Simulation summary

Formula & Space group & System & experiment & Functional & Result \\
\hline
hafnium titanate & P2$_{1}$/c & strained +2.25% in shear between [001] and [010] & - & PBE & calculated direct gap E$_{g}$,dir 2.147 eV \\
boron nitride & P6$_{3}$/mmc & +3.6% equibiaxial strain in (0001) & unstrained BN (P63/mmc): volume 9.04 Å³/atom (diffraction) & optB88-vdW & atomic volume 9.6 A^3/atom \\